Computed values

hexagonal intermetallic WRh3 (P63/mmc) | r2SCAN | electrical resistivity at 300 K: 21.5 μΩ cm
YAl2Ge2 (P-3m1) | r2SCAN | electrical resistivity at 300 K: 18.4 μΩ cm
ScIr3B (Pm-3m) | r2SCAN | electrical resistivity at 300 K: 28.2 μΩ cm
tetragonal Ti2ReB2 (titanium rhenium boride) (P4/mbm) | r2SCAN | electrical resistivity at 300 K: 11.5 μΩ cm
orthorhombic intermetallic CaGa2 (Imma) | PBEsol | electrical resistivity at 300 K: 30.8 μΩ cm
hexagonal intermetallic LaCdIn (P63mc) | PBEsol | electrical resistivity at 300 K: 37.5 μΩ cm
cubic LiZr3N4 (lithium zirconium nitride) (Pm-3m) | r2SCAN | electrical resistivity at 300 K: 20.8 μΩ cm
cubic AcB6 (actinium boride) (Pm-3m) | PBEsol | electrical resistivity at 300 K: 4.9 μΩ cm
tetragonal SrIrSi3 (strontium iridium silicide) (I4mm) | PBEsol | electrical resistivity at 300 K: 25.1 μΩ cm
cubic Li2OsSi (lithium osmium silicide) (F-43m) | r2SCAN | electrical resistivity at 300 K: 10.3 μΩ cm
Zr2BCl (P63/mmc) | PBEsol | electrical resistivity at 300 K: 23.0 μΩ cm
HfSi (Cmcm) | r2SCAN | electrical resistivity at 300 K: 12.2 μΩ cm
hexagonal ScNbB4 (scandium niobium boride) (P6/mmm) | PBEsol | electrical resistivity at 300 K: 8.0 μΩ cm
Zr2TcOs (Fm-3m) | r2SCAN | electrical resistivity at 300 K: 4.9 μΩ cm
CoSn-type InNi | r2SCAN | electrical resistivity at 300 K: 8.2 μΩ cm
hexagonal intermetallic ScCuSn (P63mc) | PBEsol | electrical resistivity at 300 K: 19.0 μΩ cm
rhombohedral intermetallic K2SrCu (R-3m) | r2SCAN | electrical resistivity at 300 K: 6.6 μΩ cm
fcc palladium monohydride | PBEsol | electrical resistivity at 300 K: 46.3 μΩ cm
tetragonal intermetallic YbCoGa5 (P4/mmm) | PBEsol | electrical resistivity at 300 K: 12.7 μΩ cm
TiBeSi (P63/mmc) | r2SCAN | electrical resistivity at 300 K: 13.2 μΩ cm
Li2AuGe (F-43m) | PBEsol | electrical resistivity at 300 K: 12.0 μΩ cm
orthorhombic intermetallic La5ThAl2 (Amm2) | PBEsol | electrical resistivity at 300 K: 241.6 μΩ cm
tetragonal ordered Zr0.5Ti1.5As (I4/mmm) | r2SCAN | electrical resistivity at 300 K: 23.9 μΩ cm
tetragonal LaCo2B2 (lanthanum cobalt boride) (I4/mmm) | r2SCAN | electrical resistivity at 300 K: 23.4 μΩ cm [expt.: resistivity = 70 μΩ cm (polycrystal, 300 K, DC four-probe)]
trigonal Ti4Mg2C3O3 (P-3m1) | PBEsol | electrical resistivity at 300 K: 25.0 μΩ cm
HfCu2P2 (P-3m1) | r2SCAN | electrical resistivity at 300 K: 25.1 μΩ cm
C15 Au2Na | PBEsol | electrical resistivity at 300 K: 8.6 μΩ cm
orthorhombic intermetallic CaBi2 (Cmcm) | PBEsol | electrical resistivity at 300 K: 25.4 μΩ cm [expt.: resistivity = 47.34 μΩ cm (single crystal, 300 K, PPMS)]
rock salt thorium nitride (Fm-3m) | PBEsol | electrical resistivity at 300 K: 12.2 μΩ cm [expt.: resistivity = 20 μΩ cm (fcc)]
cubic Y4As3Se (Pm-3m) | r2SCAN | electrical resistivity at 300 K: 20.2 μΩ cm
hexagonal Pd3Ni3Ge2As (P-62m) | r2SCAN | electrical resistivity at 300 K: 13.7 μΩ cm
LaIrGe2 (Cmcm) | r2SCAN | electrical resistivity at 300 K: 32.8 μΩ cm